Crystal & Symmetry & Case & Method & Remark & Result & measured \\
\hline
Y3Ge2F & P-4m2 & - & PET-MAD-S 1.6 (machine-learned potential) & - & Voigt–Reuss–Hill shear modulus 16.63 GPa; isotropic Young's modulus in the Voigt–Reuss–Hill (VRH) scheme 46.16 GPa; second-order elastic constant C11 95.94 GPa; second-order elastic constant C12 48.72 GPa; second-order elastic constant C13 57.46 GPa; second-order elastic constant C33 96.53 GPa & - \\
tetragonal intermetallic AlInMnNi & P4mm, no. 99 & superlattice with 1/1 periodicity & PET-OMat-S (machine-learned potential) & - & Voigt–Reuss–Hill shear modulus 58.33 GPa; isotropic Young's modulus in the Voigt–Reuss–Hill (VRH) scheme 147.5 GPa; highest phonon frequency at q = 0 for the cell used in the calculation 309.4 cm⁻¹; ν (Hill average) 0.264; isotropic aggregate V_P 4.976 km s⁻¹; isotropic aggregate V_S 2.817 km s⁻¹ & - \\
rhombohedral ordered Hg0.5Zn0.5Te0.25S0.25Se0.5 & R3m, no. 160 & superlattice with 1/1 periodicity & Stillinger-Weber (force field) & - & Voigt–Reuss–Hill shear modulus 24.30 GPa; isotropic Young's modulus in the Voigt–Reuss–Hill (VRH) scheme 65.07 GPa; second-order elastic constant C11 103.3 GPa; second-order elastic constant C12 51.61 GPa; second-order elastic constant C13 48.06 GPa; second-order elastic constant C33 103.5 GPa & - \\
tetragonal intermetallic Ru2IrNi & I4/mmm, no. 139 & - & MACE-MPA-0 (machine-learned potential) & - & Voigt–Reuss–Hill shear modulus 168.6 GPa; isotropic Young's modulus in the Voigt–Reuss–Hill (VRH) scheme 429.0 GPa; second-order elastic constant C11 474.5 GPa; second-order elastic constant C12 220.7 GPa; second-order elastic constant C13 234.6 GPa; second-order elastic constant C33 494.9 GPa & - \\
trigonal CCrHfN & P3m1, no. 156 & - & MACE-MPA-0 (machine-learned potential) & not the ground state & Voigt–Reuss–Hill shear modulus 78.44 GPa; isotropic Young's modulus in the Voigt–Reuss–Hill (VRH) scheme 198.3 GPa; second-order elastic constant C11 252.9 GPa; second-order elastic constant C12 59.33 GPa; second-order elastic constant C13 65.36 GPa; second-order elastic constant C33 403.6 GPa & - \\
La2Y2SbBi3 & P4/mmm & 1 + 1 superlattice & PET-OMAD-S+D3(BJ) (machine-learned potential) & - & Voigt–Reuss–Hill shear modulus 18.73 GPa; isotropic Young's modulus in the Voigt–Reuss–Hill (VRH) scheme 50.00 GPa; highest phonon frequency at q = 0 for the cell used in the calculation 148.5 cm⁻¹ & - \\
monoclinic F2LuNPSb & Pm, no. 6 & superlattice with 2/2 periodicity & PET-MAD-S 1.6 (machine-learned potential) & - & Voigt–Reuss–Hill shear modulus 17.96 GPa; isotropic Young's modulus in the Voigt–Reuss–Hill (VRH) scheme 49.00 GPa; ν (Hill average) 0.364; isotropic aggregate V_P 3.788 km s⁻¹; isotropic aggregate V_S 1.752 km s⁻¹; Debye temperature (elastic) 224.4 K & - \\
orthorhombic ordered AlAs0.5P0.5 & Pmmm, no. 47 & superlattice with 3/3 periodicity & GFN1-xTB (tight binding) & - & Voigt–Reuss–Hill shear modulus 33.55 GPa; isotropic Young's modulus in the Voigt–Reuss–Hill (VRH) scheme 89.34 GPa; ν (Hill average) 0.331; isotropic aggregate V_P 5.807 km s⁻¹; isotropic aggregate V_S 2.916 km s⁻¹; Debye temperature (elastic) 380.0 K & - \\
CsSnCl2Br & P4/mmm & - & PET-OMat-S (machine-learned potential) & - & Voigt–Reuss–Hill shear modulus 8.97 GPa; isotropic Young's modulus in the Voigt–Reuss–Hill (VRH) scheme 23.50 GPa; second-order elastic constant C11 47.13 GPa; second-order elastic constant C12 9.39 GPa; second-order elastic constant C13 7.20 GPa; second-order elastic constant C33 43.91 GPa & - \\
orthorhombic C2Ge4Si4SnZr & Pmm2, no. 25 & superlattice with 1/1 periodicity & SevenNet-0 (machine-learned potential) & - & Voigt–Reuss–Hill shear modulus 25.66 GPa; isotropic Young's modulus in the Voigt–Reuss–Hill (VRH) scheme 70.16 GPa & - \\
triclinic ordered Si0.5Ge0.5Te0.5S1.5 & P1, no. 1 & superlattice with 1/1 periodicity & PET-MAD-S 1.6+D3(BJ) (machine-learned potential) & - & Voigt–Reuss–Hill shear modulus 16.13 GPa; isotropic Young's modulus in the Voigt–Reuss–Hill (VRH) scheme 40.25 GPa; highest phonon frequency at q = 0 for the cell used in the calculation 506.3 cm⁻¹; ν (Hill average) 0.248; isotropic aggregate V_P 3.694 km s⁻¹; isotropic aggregate V_S 2.139 km s⁻¹ & - \\
monoclinic AlGaNP & Pm, no. 6 & superlattice with 1/1 periodicity & PET-MAD-S 1.6 (machine-learned potential) & - & Voigt–Reuss–Hill shear modulus 64.73 GPa; isotropic Young's modulus in the Voigt–Reuss–Hill (VRH) scheme 163.5 GPa; ν (Hill average) 0.263; empirical-model Hv 9.775 GPa; isotropic aggregate V_P 7.216 km s⁻¹; isotropic aggregate V_S 4.091 km s⁻¹ & - \\
monoclinic platinum arsenide (PtAs2) & C2/c, no. 15 & - & MACE-MPA-0 (machine-learned potential) & - & Voigt–Reuss–Hill shear modulus 51.80 GPa; isotropic Young's modulus in the Voigt–Reuss–Hill (VRH) scheme 134.8 GPa; highest phonon frequency at q = 0 for the cell used in the calculation 269.2 cm⁻¹; ν (Hill average) 0.301; isotropic aggregate V_P 4.424 km s⁻¹; isotropic aggregate V_S 2.362 km s⁻¹ & - \\
tetragonal ordered Cd2Mg0.5Zn0.5N2 & P4/mmm, no. 123 & superlattice with 1/1 periodicity & SevenNet-l3i5 (machine-learned potential) & - & Voigt–Reuss–Hill shear modulus 25.13 GPa; isotropic Young's modulus in the Voigt–Reuss–Hill (VRH) scheme 68.59 GPa & - \\
cubic barium tantalum tin oxide (Ba2TaSnO6) & Fm-3m, no. 225 & superlattice with 1/1 periodicity & MACE-MPA-0 (machine-learned potential) & - & Voigt–Reuss–Hill shear modulus 62.07 GPa; isotropic Young's modulus in the Voigt–Reuss–Hill (VRH) scheme 151.7 GPa; ν (Hill average) 0.222; isotropic aggregate V_P 4.900 km s⁻¹; isotropic aggregate V_S 2.928 km s⁻¹; Debye temperature (elastic) 388.0 K & - \\
tetragonal intermetallic HfCoNi & P-4m2, no. 115 & superlattice with 2/2 periodicity & PET-OMat-S (machine-learned potential) & - & Voigt–Reuss–Hill shear modulus 72.01 GPa; isotropic Young's modulus in the Voigt–Reuss–Hill (VRH) scheme 189.3 GPa; ν (Hill average) 0.314; isotropic aggregate V_P 4.695 km s⁻¹; isotropic aggregate V_S 2.444 km s⁻¹; Debye temperature (elastic) 341.1 K & - \\
tetragonal ordered Al0.5Ga0.5P & P-4m2, no. 115 & superlattice with 3/3 periodicity & MACE-MPA-0+D3(BJ) (machine-learned potential) & - & Voigt–Reuss–Hill shear modulus 41.81 GPa; isotropic Young's modulus in the Voigt–Reuss–Hill (VRH) scheme 109.0 GPa; ν (Hill average) 0.303; empirical-model Hv 6.313 GPa; isotropic aggregate V_P 6.738 km s⁻¹; isotropic aggregate V_S 3.580 km s⁻¹ & - \\
B2 KCl & Pm-3m & - & r²SCAN+D3(BJ) & - & Voigt–Reuss–Hill shear modulus 14.71 GPa; isotropic Young's modulus in the Voigt–Reuss–Hill (VRH) scheme 36.89 GPa; second-order elastic constant C11 57.60 GPa; second-order elastic constant C12 8.73 GPa; second-order elastic constant C44 10.34 GPa; ν (Hill average) 0.254 & KCl (Fm-3m): Young's modulus = 24 GPa (single crystal, 298 K, forged); KCl (rock salt, Fm-3m): Poisson's ratio = 0.28 (298 K, Hill average from single-crystal elastic constants, ultrasonic pulse); KCl (sylvite, Fm-3m): shear modulus = 9.4 GPa (298 K, isotropic average) \\
monoclinic ordered CdS0.5Te0.25Se0.25 & Pm, no. 6 & superlattice with 1/1 periodicity & PET-MAD-S 1.6 (machine-learned potential) & - & Voigt–Reuss–Hill shear modulus 14.55 GPa; isotropic Young's modulus in the Voigt–Reuss–Hill (VRH) scheme 39.78 GPa; ν (Hill average) 0.367; isotropic aggregate V_P 3.630 km s⁻¹; isotropic aggregate V_S 1.665 km s⁻¹; Debye temperature (elastic) 182.9 K & - \\
rhombohedral ordered InGa0.5Al0.5O3 & R3, no. 146 & - & SevenNet-0 (machine-learned potential) & - & Voigt–Reuss–Hill shear modulus 67.87 GPa; isotropic Young's modulus in the Voigt–Reuss–Hill (VRH) scheme 177.8 GPa; second-order elastic constant C11 296.9 GPa; second-order elastic constant C12 140.1 GPa; second-order elastic constant C13 89.22 GPa; second-order elastic constant C33 211.4 GPa & - \\
tetragonal intermetallic Fe4PdPtNi2 & P4/mmm, no. 123 & superlattice with 1/1 periodicity & PET-OMat-S (machine-learned potential) & - & Voigt–Reuss–Hill shear modulus 85.76 GPa; isotropic Young's modulus in the Voigt–Reuss–Hill (VRH) scheme 218.6 GPa; second-order elastic constant C11 211.5 GPa; second-order elastic constant C12 128.3 GPa; second-order elastic constant C13 125.1 GPa; second-order elastic constant C33 286.1 GPa & - \\
monoclinic ordered GaP0.5As0.25Sb0.25 & Cm, no. 8 & - & GFN1-xTB (tight binding) & - & Voigt–Reuss–Hill shear modulus 31.28 GPa; isotropic Young's modulus in the Voigt–Reuss–Hill (VRH) scheme 80.36 GPa & - \\
monoclinic intermetallic AuCuPd & P2/c, no. 13 & superlattice with 2/2 periodicity & EAM (force field) & - & Voigt–Reuss–Hill shear modulus 37.31 GPa; isotropic Young's modulus in the Voigt–Reuss–Hill (VRH) scheme 104.0 GPa & - \\
monoclinic sodium silver indium selenide (NaAgIn2Se4) & Pc, no. 7 & superlattice with 2/2 periodicity & PET-OMat-S+D3(BJ) (machine-learned potential) & - & Voigt–Reuss–Hill shear modulus 8.18 GPa; isotropic Young's modulus in the Voigt–Reuss–Hill (VRH) scheme 22.93 GPa; ν (Hill average) 0.402; isotropic aggregate V_P 3.202 km s⁻¹; isotropic aggregate V_S 1.297 km s⁻¹; Debye temperature (elastic) 142.5 K & - \\
monoclinic CdPb3Se2Te2 & Cm, no. 8 & superlattice with 1/1 periodicity & MACE-MPA-0 (machine-learned potential) & - & Voigt–Reuss–Hill shear modulus 15.64 GPa; isotropic Young's modulus in the Voigt–Reuss–Hill (VRH) scheme 41.35 GPa; highest phonon frequency at q = 0 for the cell used in the calculation 123.2 cm⁻¹; ν (Hill average) 0.322; isotropic aggregate V_P 2.791 km s⁻¹; isotropic aggregate V_S 1.429 km s⁻¹ & - \\
zincblende AsGa & F-43m, no. 216 & - & GGA-PBEsol & - & Voigt–Reuss–Hill shear modulus 42.07 GPa; isotropic Young's modulus in the Voigt–Reuss–Hill (VRH) scheme 104.7 GPa; second-order elastic constant C11 107.4 GPa; second-order elastic constant C12 48.66 GPa; second-order elastic constant C44 53.52 GPa; ν (Hill average) 0.244 & shear modulus = 46.6 GPa, Young's modulus = 117 GPa, C11 = 119 GPa (zincblende, 300 K, recommended value), C12 = 53.8 GPa (zincblende, 300 K, recommended value), C44 = 59.5 GPa (cubic), Poisson's ratio = 0.24 \\
hexagonal ordered W0.5Mo0.5Co3 & P-6m2, no. 187 & - & SevenNet-0 (machine-learned potential) & - & Voigt–Reuss–Hill shear modulus 73.44 GPa; isotropic Young's modulus in the Voigt–Reuss–Hill (VRH) scheme 202.0 GPa; second-order elastic constant C11 385.0 GPa; second-order elastic constant C12 245.2 GPa; second-order elastic constant C13 196.7 GPa; second-order elastic constant C33 380.6 GPa & - \\
Janus SnSSe & P3m1 & - & PBE+D3(BJ) & - & Voigt–Reuss–Hill shear modulus 21.19 GPa; isotropic Young's modulus in the Voigt–Reuss–Hill (VRH) scheme 52.82 GPa; second-order elastic constant C11 113.1 GPa; second-order elastic constant C12 30.58 GPa; second-order elastic constant C13 15.40 GPa; second-order elastic constant C33 30.49 GPa & - \\
rhombohedral ordered Sn0.25Ge0.75Te0.5Se0.5 & R3m, no. 160 & superlattice with 2/2 periodicity & PET-OMat-S (machine-learned potential) & - & Voigt–Reuss–Hill shear modulus 17.63 GPa; isotropic Young's modulus in the Voigt–Reuss–Hill (VRH) scheme 44.37 GPa; highest phonon frequency at q = 0 for the cell used in the calculation 186.6 cm⁻¹; ν (Hill average) 0.259; isotropic aggregate V_P 3.083 km s⁻¹; isotropic aggregate V_S 1.760 km s⁻¹ & - \\
Ti2TaNbSi2Ge2 & Pmm2 & 1 + 1 superlattice & PET-OMat-S (machine-learned potential) & - & Voigt–Reuss–Hill shear modulus 43.33 GPa; isotropic Young's modulus in the Voigt–Reuss–Hill (VRH) scheme 118.1 GPa & - \\
NbSbTe8 & P422 & 1 + 1 superlattice & PET-OMat-S (machine-learned potential) & - & Voigt–Reuss–Hill shear modulus 9.43 GPa; isotropic Young's modulus in the Voigt–Reuss–Hill (VRH) scheme 24.15 GPa; highest phonon frequency at q = 0 for the cell used in the calculation 188.6 cm⁻¹ & - \\
monoclinic GeHfO8SiSn & P2, no. 3 & superlattice with 2/2 periodicity & MACE-MPA-0 (machine-learned potential) & - & Voigt–Reuss–Hill shear modulus 69.90 GPa; isotropic Young's modulus in the Voigt–Reuss–Hill (VRH) scheme 188.1 GPa; ν (Hill average) 0.345; isotropic aggregate V_P 6.474 km s⁻¹; isotropic aggregate V_S 3.146 km s⁻¹; Debye temperature (elastic) 483.7 K & - \\